When BiInF6 (R-3, no. 148) is calculated with PET-MAD-S 1.6 (machine-learned potential) (remark: doubtful: it relaxed to a cell whose proportions differ from the given one's by over 8%), the single-crystal elastic constant C44 is 27.38 GPa, the ν_VRH is 0.175, the polycrystalline longitudinal sound velocity is 2.513 km s⁻¹, the speed of sound (shear waves, polycrystal) is 1.577 km s⁻¹ and the elastic-constant Debye temperature TD is 203.9 K.
Experimentally, V2O3 (R-3c) has a volume of 9.88 Å³/atom (diffraction). We ran hybrid DFT (HSE06) on V2O3 (Immm) and found that its average volume per atom is 9.7 Å³ per atom.
When TeSe2 (C2/m, no. 12) is calculated with PBE0, the calculated band gap is 1.62 eV.
In the lab, LaSCl (Pbcm) shows a volume of 28.01 Å³/atom (diffraction). When LaSCl (lanthanum sulfide chloride) (Pnma, no. 62) is calculated with HISS+SOC, the average volume per atom is 23.7 Å³ per atom.